Computed values

Within PBEsol, LaRhPdSbAs (P4/nmm, tetragonal) ((001) biaxial strain, ε = -1.5%) is found to have a volume of 19.9 Å³ per atom.
Hf2ZrSnS8 (P-1, triclinic) (ordered, space group C2/m) was studied in rev-vdW-DF2, where its volume equals 22.5 Å³ per atom.
Y5ScSb6 (C2/m, monoclinic) was studied in r2SCAN, where its volume equals 29.2 Å³ per atom.
As measured, unstrained CsBi4Te6 (C2/m) has a volume of 36.49 Å³/atom (293 K, diffraction). Within r2SCAN, CsBi4Te6 (C2/m, monoclinic) ((100) biaxial strain, ε = -1%) is found to have a volume of 37.6 Å³ per atom.
Within HSE06, Li8SnSiO8 (Amm2, orthorhombic) is found to have a volume of 9.7 Å³ per atom.
Within HSE06, Mg3Pd4Pb2 (P-3m1, trigonal) is found to have a volume of 18.1 Å³ per atom.
In experiments on CsPbBr3 (Pnma), the volume is 39.83 Å³/atom (diffraction). orthorhombic CsPbBr3 was studied in PET-MAD-S 1.6 (machine-learned potential), where its volume equals 38.5 Å³ per atom.
CaGa2Sb (P4/mmm, tetragonal) was studied in r2SCAN, where its volume equals 23.0 Å³ per atom.